## UAs (Fm-3m)
mTASK results
net spin moment: 1.40 μ_B/atom

## TaVZr2Se8 (P-1)
r²SCAN+rVV10 results
net spin moment: 0.17 μ_B/atom

## Fe9Al2Pt (P-3m1)
LDA (VWN) results
net spin moment: 1.75 μ_B/atom

## TlPbI3 (Cmcm)
DFT (r2SCAN) results
formation energy: -0.91 eV/atom

## MoSe2 (P-6m2), at 2 GPa
DD-PBE0 results
computed E_gap: 1.16 eV
experiment: MoSe2 (P63/mmc) at ambient pressure: band gap = 1.09 eV (indirect, bulk)

## Y2Rh5P2 (P4/mmm)
PET-OMat-S (machine-learned potential) results
formation energy: -1.00 eV/atom

## C6N4 (Pm-3m)
HSE06+D3 results
computed minimum direct band gap: 4.686 eV

## UAsSe (P4/nmm)
DFT (r2SCAN) results
shear sound speed (polycrystalline): 2.294 km/s
θ_D from elastic constants: 266.3 K

## SrBi2TiO6 (R3), 3 GPa
DFT (r2SCAN) results
remark: doubtful
electron effective mass: 1.64 mₑ

## CsPCl6 (F-43m)
RS-DDH results
computed minimum direct band gap: 5.505 eV

## BaSiN2 (I-42d)
LAK results
hole conductivity effective mass (directional harmonic mean): 0.768 mₑ

## Zr6GaSi (P-6m2)
DFT (r2SCAN) results
near-Fermi-level density of states (DOS, window half-width ≈ 0.2 eV): 0.571 states/eV per atom

## Cs2CrClBr5 (I4mm), ferromagnetic order
DFT (r2SCAN) results
atomic volume: 33.3 A^3/atom

## Ba2Al3InO8 (P3)
HSE06+BSE results
binding energy of the lowest zero-momentum exciton: 0.883 eV
photon energy of the first optically allowed exciton resonance: 3.824 eV
589 nm refractive index with excitonic contributions included: 1.812

## HfMo2S8 (C2/m)
rev-vdW-DF2 results
near-Fermi-level density of states (DOS, window half-width ≈ 0.4 eV): 0.319 states/eV per atom

## SiSn (P63mc), +2% biaxial strain in the (0001) plane
GFN1-xTB (tight binding) results
strain energy per atom: 7.929 meV/atom
mean in-plane stress (negative in compression): 2.264 GPa

## MgCdTe2 (Pmn21)
MN15 results
computed E_gap: 3.17 eV

## SrMn7O12 (Im-3), (001) biaxial strain, ε = -1%
DFT (r2SCAN) results
density: 5.497 g/cm^3
mean nearest-neighbour distance: 1.968 Å
minimum first-shell coordination distance d_min of Sr: 2.642 Å
maximum distance from Sr to its first-shell neighbors: 2.679 Å
ε_⊥ (normal to the (001) plane): 0.931 %

## C2H10N2OTe3W (P21/c)
rSCAN results
computed E_gap: 1.48 eV

## MgSnB4 (P6/mmm)
DFT (LDA) results
remark: doubtful: it includes the strain energy of another functional's geometry
formation energy: 0.25 eV/atom

## L12 Fe3Ge
MACE-MPA-0 (machine-learned potential) results
atomic volume: 12.2 A^3/atom
experiment: Fe3Ge (P63/mmc): volume = 12.21 Å³/atom (diffraction)

## Nb4RuAlC2 (P-6m2)
DFT (r2SCAN) results
atomic volume: 14.2 A^3/atom

## Fe5B2 (C2/c)
SevenNet-l3i5 (machine-learned potential) results
remark: without LO-TO splitting
top zone-centre optical mode: 639 1/cm

## HfPt3Se5Te3 (P3m1)
SCAN+rVV10 results
remark: doubtful: it includes the strain energy of another functional's geometry
formation energy: -0.57 eV/atom

## C18H12Br4 (P-1), 2 GPa
rVV10 results
lowest q = 0 optical phonon frequency ν_opt (minus sign if imaginary): 42.50 1/cm

## In4HgTe3 (P2/c)
OFR2 results
near-Fermi-level density of states (DOS, window half-width ≈ 0.4 eV): 0.355 states/eV per atom

## cubic perovskite BaTiO3, 12 GPa
PET-OMat-S (machine-learned potential) results
atomic volume: 12.3 A^3/atom
experiment: BaTiO3 (Pm-3m) at ambient pressure: volume = 12.87 Å³/atom (diffraction)

## SnW3S3Se5 (P3m1)
rev-vdW-DF2 results
computed E_gap: 0.00 eV

## CSe2 (P42/mnm), under a pressure of 0.5 GPa, starting symmetry P42/mnm
rVV10 results
enthalpy with the Cmce phase taken as zero: 31.11 meV/atom

## AgRu7 (Fm-3m), with the lattice vectors of AgAl7
DFT (r2SCAN) results
near-Fermi-level density of states (DOS, window half-width ≈ 0.2 eV): 1.583 states/eV per atom

## Nb2Co7 (C2/m), at 10 GPa
DFT-PBEsol results
net spin moment: 0.50 μ_B/atom

## SnMg5Se4Te2 (P3m1)
DFT-PBEsol results
density: 3.734 g/cm^3
mean nearest-neighbour distance: 2.636 Å
unit-cell edge length a: 4.379 Å
lattice parameter c: 21.73 Å
⟨d⟩ from the Sn site to its 4 NNs: 2.934 Å